Computed values

At the r2SCAN+rVV10 level, NbLa3Sb5 (space group P-62m) (spin polarization neglected) shows a mass density of 7.46 g/cm³, a crystal binding energy relative to isolated atoms of 4.80 eV atom⁻¹ and an electronic density of states at the Fermi level N(E_F) of 0.371 per eV per atom.
At the HSEsol level, AgBeSiP5 (space group I-4) shows a magnetic moment of 0.00 μ_B/atom.
According to r2SCAN, AuRaH3 (space group P4/mbm) has an enthalpy of formation of -0.34 eV atom⁻¹.
According to r2SCAN+rVV10, cubic perovskite SrGeO3 has an atomic volume of 10.9 Å3/atom. Experiment gives SrGeO3 (C2/c) a volume of 15.91 Å³/atom (293 K, diffraction).
According to PBE, InPd2Mg (space group Fm-3m) has a magnetic moment of 0.00 μ_B/atom.
At the r2SCAN+rVV10 level, InKBr2 (space group P21/m) shows an enthalpy of formation of -1.34 eV atom⁻¹.
According to r2SCAN, GaNi2Li4Ge2 (space group P3m1) has an atomic volume of 12.7 Å3/atom.
At the r2SCAN+U level, CoBaSi2O6 (space group C2/c) shows a calculated band gap E_g of 3.64 eV.
At the r2SCAN+U level, Pb3Ni2O4(PO4)2 (space group C2/m) shows an enthalpy of formation of -1.68 eV atom⁻¹.
At the r2SCAN+rVV10 level, β-AuSe shows a magnetic moment of 0.00 μ_B/atom.
At the r2SCAN+rVV10 level, TaAgLi2Te4 (space group I222) shows a mass density of 5.70 g/cm³ and a crystal binding energy relative to isolated atoms of 3.66 eV atom⁻¹.
According to DD-r2SCANH with spin-orbit coupling, rocksalt SrTe has a smallest vertical gap relative to the band gap E_g, both from DD-r2SCANH of 0.86 eV.
At the r2SCAN level, Ti3Ta5V16 (space group P-43m) shows an atomic volume of 14.8 Å3/atom.
According to r2SCAN+U+rVV10, α-FeNaO2 has a mass density of 4.38 g/cm³. Measurements on FeNaO2 (phase not stated) find a density of 4.05 g/cm³.
According to r2SCAN, GaCoMnV (space group F-43m) has a magnetic moment of 0.00 μ_B/atom. When GaCoMnV (alloy, Fm-3m) is measured, the saturation moment per atom is 0.0925 μB (5 K, magnetization).
According to r2SCAN+rVV10, Li2PtO6H6 (space group C2) has an enthalpy of formation of -1.19 eV atom⁻¹.
At the PET-MAD corrected by r2SCAN level, Zn3Be4Cu7 (space group P4/mmm) shows a volumetric enthalpy of fusion (based on cold-crystal density) of 1.56 kJ/cm³.
At the r2SCAN+rVV10 level, FeGdSi (space group P4/nmm) shows a maximum on-site magnetic moment of 7.27 μ_B, a magnetization of 1.15 T, a spin polarization ratio at the Fermi energy (absolute value) of 1 % and an energy of the lowest non-ferromagnetic order relative to the ferromagnetic state of -21 meV per magnetic atom. In the lab, it shows a saturation moment per atom of 2.37 μB (PbFCl type).
At the r2SCAN level, AuCsS (space group Cmcm) shows an atomic volume of 34.0 Å3/atom.
At the HSE06 level, Lu2OSe2 (space group Pnma) shows a calculated smallest valence-to-conduction band separation at the same k-point of 2.68 eV.
According to r2SCAN, alpha-FeSO4 (space group Cmcm) has a mass density of 3.65 g/cm³ and a crystal binding energy relative to isolated atoms of 4.63 eV atom⁻¹. In experiments on FeSO4 (Cmcm), the density is 3.65 g/cm³ (α, CrVO4 type, powder, X-ray density).
According to HSE06, TlCsO (space group C2/m) has a calculated band gap E_g of 2.19 eV.
At the PBE level, Nb7Ta3Si4B2 (space group Cm) shows a mass density of 9.06 g/cm³, an energy above the convex hull of competing phases of 11 meV atom⁻¹, a crystal binding energy relative to isolated atoms of 7.17 eV atom⁻¹ and an electronic density of states at the Fermi level N(E_F) of 0.22 per eV per atom.
According to HSE06, BiNaO2 (space group C2/c) has an atomic volume of 15.8 Å3/atom. Measurements on it find a volume of 15.60 Å³/atom (diffraction).
At the r2SCAN level, MgB2C2 (space group Pnnm) shows a magnetic moment of 0.00 μ_B/atom.
According to PBE, InYBa2Se2S3 (space group Cmc21) has a magnetic moment of 0.00 μ_B/atom.
At the r2SCAN+rVV10 level, CdRbBr3 (space group Pnma) shows a calculated band gap E_g of 3.47 eV.
According to r2SCAN, ZnRuBaSb2 (space group P4/nmm) has a magnetic moment of 0.00 μ_B/atom.
At the r2SCAN+U level, CrCuRb2F6 (space group Fm-3m) shows a maximum on-site magnetic moment of 2.50 μ_B, a magnetization of 0.00 T and an energy of the lowest non-ferromagnetic order relative to the ferromagnetic state of -1.2 meV per magnetic atom.
At the PBE level, Sb2O3 (space group Fd-3m) shows a calculated smallest valence-to-conduction band separation at the same k-point of 3.58 eV. In the lab, Sb2O3 (Pccn) shows an optical gap of 3.32 eV (taking the transition as direct, at an unstated temperature, by diffuse reflectance, on a powder).
According to HSE06, quartz-type BeF2 (space group P3121) has a calculated band gap E_g of 10.65 eV.
At the r2SCAN level, Co2SiP (space group Pmn21) shows an atomic volume of 11.3 Å3/atom.